Calculated properties

DFT-r2SCAN run on SnPb4Si3 in #38 finished: density of electronic states g(E) within roughly 0.4 eV on either side of the Fermi level = 0.367 states/eV per atom, frequency of the highest optical mode at Γ in the computed cell = 434.9 cm⁻¹
DFT-r2SCAN run on BaAl2SiSe6 in P1, +1.2% biaxial strain in the (010) plane finished: strain-induced change in total energy = 1.347 meV atom⁻¹, average in-plane stress (tensile positive) = 0.659 GPa
rVV10 run on GaGe2SbSe5 in #156 (remark: without LO-TO splitting) finished: highest phonon wavenumber at q = 0 (without LO–TO splitting) = 223 cm⁻¹
DFT-PBEsol run on W3SiGe5 in #5 (remark: without LO-TO splitting) finished: highest phonon wavenumber at q = 0 (without LO–TO splitting) = 353 cm⁻¹
DFT-HSE06 run on Pt5Tl in #65 finished: density of electronic states g(E) within roughly 0.2 eV on either side of the Fermi level = 0.648 states/eV per atom
GAM run on CaMnAgGe2 in F222 finished: V/N = 21.3 Å³/atom
HSEsol run on Co4Ni2AlIn5 in #139 finished: density of electronic states g(E) within roughly 0.4 eV on either side of the Fermi level = 0.250 states/eV per atom
DFT-HSE06 run on BeZn3SeTe3 in #38 finished: computed min. direct gap = 2.106 eV
MS0 run on SrCaCdAsSb in #36, +2% strain applied along the [100] axis finished: V/N = 29.9 Å³/atom
DFT-r2SCAN run on TiIrCoGe in I-4m2, +1% uniaxial strain along [001] finished: lattice constant a = 3.861 angstrom, lattice constant c = 7.160 angstrom, ρ_calc = 11.57 g/cm3, mean nearest-neighbour (NN) spacing = 2.633 angstrom, minimum first-shell distance around Ti = 2.633 angstrom, first-shell Ti bond distance (max.) = 2.730 angstrom
DFT-r2SCAN run on Hf2ZrN2 in #160 finished: density of electronic states g(E) within roughly 0.2 eV on either side of the Fermi level = 0.612 states/eV per atom, Drude plasma energy ħω_p averaged over directions = 3.187 eV, unscreened plasma energy in the basal plane = 2.891 eV, Drude ħω_p (c-axis component) = 3.709 eV, product of resistivity and electron mean free path, averaged over directions = 17.15 10⁻¹⁶ Ω m², basal-plane resistivity scaling figure of merit (ρ0λ) = 21.86 10⁻¹⁶ Ω m²
LDA+SOC run on Y2RhPd in #225 finished: computed band gap = 0.00 eV
DFT-PBEsol run on Mg3CuAg2 in #123, lattice parameters set to Mg3AuAg2 values finished: room-temperature resistivity = 4.9 uOhm cm
DFT-r2SCAN run on Ta3Nb4 in I4/mmm, -0.75% biaxial strain in the (110) plane finished: computed band gap = 0.00 eV
DFT-r2SCAN run on Cd6ZnTe7 in #160 finished: softest optical mode frequency at q = 0 (negative if unstable) = 16.88 cm⁻¹, average lattice thermal conductivity at room temperature = 3.911 W/(m·K), lattice thermal conductivity perpendicular to the c axis at room temperature = 3.891 W/(m·K), lattice thermal conductivity parallel to c (300 K) = 3.952 W/(m·K), isotopically pure lattice thermal conductivity κ_pure at room temperature, averaged over x, y and z = 3.966 W/(m·K)
DFT-r2SCAN run on MgCN2 in P63/mmc, at 1.5 GPa finished: softest optical mode frequency at q = 0 (negative if unstable) = 23.10 cm⁻¹, average lattice thermal conductivity at room temperature = 27.09 W/(m·K), lattice thermal conductivity perpendicular to the c axis at room temperature = 27.61 W/(m·K), lattice thermal conductivity parallel to c (300 K) = 26.06 W/(m·K), isotopically pure lattice thermal conductivity κ_pure at room temperature, averaged over x, y and z = 28.02 W/(m·K)
DFT-r2SCAN run on Mg2Hf3GeO10 in #8 (remark: doubtful) finished: hole effective mass mh* harmonically averaged over directions = 1.142 m₀
DFT-PBEsol run on Pd3Al2 in #139 (remark: without LO-TO splitting) finished: highest phonon wavenumber at q = 0 (without LO–TO splitting) = 307 cm⁻¹
DFT-PBEsol run on LaInOSe2 in #39 (remark: without LO-TO splitting) finished: highest phonon wavenumber at q = 0 (without LO–TO splitting) = 452 cm⁻¹
DFT-PBEsol run on Ba2CdH6 in Fm-3m finished: computed min. direct gap = 1.496 eV
WC run on YPd2As2 in #164, lattice parameters set to YCu2As2 values finished: density of electronic states g(E) within roughly 0.2 eV on either side of the Fermi level = 0.519 states/eV per atom
DFT-HSE06 run on NbZn2 in P6/mmm finished: V/N = 15.4 Å³/atom; vs experimental value: NbZn2 (P63/mmc): volume 15.02 Å³/atom (diffraction)
DFT-PBEsol run on BaAg3Ga in #107 finished: ΔEf = -0.22 eV/atom
DFT-HSE06 run on CaLaCoCu in Amm2, on the lattice of CaLaIrCu (remark: without LO-TO splitting) finished: highest phonon wavenumber at q = 0 (without LO–TO splitting) = 172 cm⁻¹
LDA+SOC run on B2 PdIn, +2.25% axial strain along [111] at fixed cross-section finished: density of electronic states g(E) within roughly 0.2 eV on either side of the Fermi level = 0.357 states/eV per atom, mean Fermi speed = 9.785 10⁵ m/s, strain-induced change in total energy = 5.437 meV atom⁻¹, uniaxial stress σ (positive in tension) = 4.577 GPa
HSE06+BSE run on Na3TeF in #221, ε_biax = -1.6% in the (001) plane finished: n at 589 nm including e–h interaction = 2.377
DFT-PBEsol run on NaLiAl2Te4 in #82 finished: hole effective mass mh* harmonically averaged over directions = 0.491 m₀, Hill shear modulus = 8.06 GPa, Young's modulus E in the Hill approximation = 21.96 GPa, second-order elastic constant C11 = 43.09 GPa, second-order elastic constant C12 = 20.14 GPa
DFT-HSE06 run on Hf2V3Pt in R-3m, +0.75% uniaxial strain along [0001] finished: density of electronic states g(E) within roughly 0.2 eV on either side of the Fermi level = 0.602 states/eV per atom, strain-induced change in total energy = 0.680 meV atom⁻¹, uniaxial stress σ (positive in tension) = 1.897 GPa
SCAN+rVV10 run on indium tantalate in #65, ε_biax = +4.5% in the (001) plane finished: V/N = 13.1 Å³/atom; vs experimental value: unstrained InTaO4 (P2/c): volume 11.98 Å³/atom (diffraction)
DFT (LDA) run on InB3N4 in Cm finished: computed band gap = 0.61 eV
DFT-r2SCAN run on TiRu3C in #221, lattice parameters set to ZrRu3C values finished: mean nearest-neighbour (NN) spacing = 2.205 angstrom, ⟨d⟩ from the Ti site to its 12 NNs = 2.879 angstrom
DFT-HSE06 run on NbRuAs in #216 finished: computed min. direct gap = 2.520 eV